Computed values

With r2SCANh, we obtain for cubic Ba₂TiSnO₆ in Fm3̄m (under biaxial strain of +1.2% in the (001) plane) a computed smallest direct gap of 4.167 eV.

Calculations on orthorhombic Ba₂ScNbO₆ in Pmm2 with MACE-MPA-0 (machine-learned potential) yield a ΔHf of -3.17 eV per atom.

With DFT-PBE, we obtain for hexagonal TiMnSn₄ in P6₂22 a ΔHf of -0.11 eV per atom.

Calculations on monoclinic ZnHg₃Te₄ in Cm with DFT-PBE yield an atomic volume of 35.2 Å3/atom.

Calculations on tetragonal SnSi₃ in P4̄m2 (under biaxial strain of +2% in the (110) plane) with DFT-r2SCAN yield a lowest ω_opt(Γ) (< 0 if imaginary) of 113.3 1/cm.

With DFT (LDA), we obtain for a freestanding sheet of hafnium diselenide (ε_biax = +0.8% in plane) a strain-induced change in total energy of 1.229 meV/atom and a mean in-plane 2D stress (positive = tensile) of 0.700 N/m.

Calculations on tetragonal Cu₂Co₂PAs in P4mm with WC yield a DOS near EF (about ±0.2 eV) of 0.628 states/eV per atom.

Calculations on cubic Co₂RuAl in Fm3̄m (using the Co₂FeAl cell parameters) with PW91 yield a DOS near EF (about ±0.2 eV) of 0.787 states/eV per atom, an average electron speed at the Fermi level of 2.702 10⁵ m/s, a spin polarisation in the vicinity of the Fermi level of -25.06 % and a maximum site-projected spin moment of 1.404 μB.

Calculations on trigonal Cd₄Hg₂SeTe₅ in P3m1 (under biaxial strain of +1.2% in the (0001) plane) with DFT-PBEsol yield a strain perpendicular to the (0001) plane of -1.020 %.

Calculations on tetragonal titanium dioxide in P4₂/nmc (under 8 GPa pressure) with PET-MAD-S 1.6 (machine-learned potential) (remark: without LO-TO splitting) yield a highest optical phonon frequency at Γ of 708 1/cm. Experimentally, TiO2 (rutile, P42/mnm) at ambient pressure has a highest zone-centre phonon of 826 cm⁻¹ (Raman).

With DFT-PBEsol, we obtain for rhombohedral HfSi₅N₈ in R3̄m (using the GeSi₅N₈ cell parameters) an average distance from each atom to its closest neighbor of 1.799 Å and an average distance from the Hf site to its 6 nearest neighbors of 2.038 Å.

With PBE+D3(BJ), we obtain for monoclinic Sn₄S₅Se₃ in Cm (under 4 GPa pressure) a length of lattice vector a of 23.11 Å, a lattice parameter b of 3.677 Å, a unit cell dimension c of 6.353 Å, a D_calc of 5.569 g/cm^3, an average distance from each atom to its closest neighbor of 2.595 Å and a shortest bond length from Se to its first coordination sphere of 2.664 Å.

With optB88-vdW, we obtain for trigonal RuCoNiSi₆ in P3m1 (remark: doubtful: it includes the strain energy of another functional's geometry) a ΔHf of -0.27 eV per atom.

With LDA (VWN), we obtain for trigonal TaMoS₃Se in P3m1 a DOS near EF (about ±0.2 eV) of 0.417 states/eV per atom.

Calculations on orthorhombic HfNb₃Si₄ in Pmmm (under 4 GPa pressure) with DFT-PBEsol yield an atomic volume of 15.4 Å3/atom.

Calculations on rock-salt potassium chloride with DFT-PBEsol yield a computed smallest direct gap of 4.931 eV. As measured, it has a band gap of 8.5 eV (NaCl type).

With DFT (LDA), we obtain for tetragonal CaMnBi₂ in P4/nmm (remark: not the ground state) a DOS near EF (about ±0.2 eV) of 0.726 states/eV per atom, a spin polarisation in the vicinity of the Fermi level of -13.63 % and a maximum site-projected spin moment of 3.343 μB. Experimentally, CaMnBi2 (P4/nmm) has an ordered moment of 3.73 μB (for Mn, at 10 K, by neutron diffraction, on a powder).

Calculations on monoclinic KLiMn₃O₆ in C2 with SevenNet-0 (machine-learned potential) yield an atomic volume of 12.6 Å3/atom.

With DFT-PBE, we obtain for tetragonal Hf₃NbO₈ in P4̄m2 (under biaxial strain of +1.6% in the (110) plane) a strain-induced change in total energy of 5.795 meV/atom and a mean in-plane stress σ∥ (positive = tensile) of 5.325 GPa.

Calculations on WMo in Cmmm (-1.2% biaxial strain in the (001) plane) with EAM (force field) yield a lowest ω_opt(Γ) (< 0 if imaginary) of 146.0 1/cm.

Calculations on AlB2-type yttrium diboride with WC yield an atomic volume of 11.9 Å3/atom. In experiments on YB2 (P6/mmm), the volume is 12.12 Å³/atom (diffraction).

With DFT-PBE, we obtain for 19H-silicon carbide (under biaxial strain of +2.4% in the (0001) plane) an atomic volume of 11.0 Å3/atom. Measurements on unstrained SiC (P3m1) find a volume of 10.34 Å³/atom (diffraction).

With PET-OMat-S (machine-learned potential), we obtain for Sc3CoC4 in Immm (-3% uniaxial strain along [100]) a strain-induced change in total energy of 7.319 meV/atom and a uniaxial stress σ (positive in tension) of -7.192 GPa.

With DFT-r2SCAN, we obtain for NaCl-type titanium monosulfide a computed band gap of 0.00 eV.

With MACE-MPA-0 (machine-learned potential), we obtain for orthorhombic TiTa₂NbSi₈ in Pmm2 a B0 of 166 GPa.

With optB88-vdW, we obtain for molybdenum trioxide-II (remark: doubtful: it includes the strain energy of another functional's geometry) an E − E(P21/c) of 27.64 meV/atom.

With DFT-PBE, we obtain for monoclinic RuPdGe₂ in P2₁ (under biaxial strain of +2.4% in the (001) plane) a longest Pd–X distance (X = first-shell neighbor) of 3.124 Å and a strain perpendicular to the (001) plane of -2.705 %.

Calculations on AlB3P4 in P-43m with GFN1-xTB (tight binding) yield an atomic volume of 14.3 Å3/atom.

Calculations on cobalt blue (CoAl₂O₄) with DFT-PBEsol (remark: without LO-TO splitting) yield a highest optical phonon frequency at Γ of 752 1/cm. Experiment gives CoAl2O4 (Fd-3m) a highest zone-centre phonon of 751 cm⁻¹ (powder, Raman).

Calculations on tetragonal MoVN₂ in P4/mmm (under 20 GPa pressure) with DFT-PBEsol yield an atomic volume of 8.8 Å3/atom.

With DFT-PBE, we obtain for orthorhombic barium iodide in Pnma (+4.5% biaxial strain parallel to (001), zero out-of-plane strain) an average distance from each atom to its closest neighbor of 3.548 Å, a shortest bond length from I to its first coordination sphere of 3.511 Å and a longest I–X distance (X = first-shell neighbor) of 3.747 Å.

Calculations on KCdSb in P4/nmm (+2% biaxial strain in the (001) plane) with PBE0 yield a computed band gap of 0.00 eV.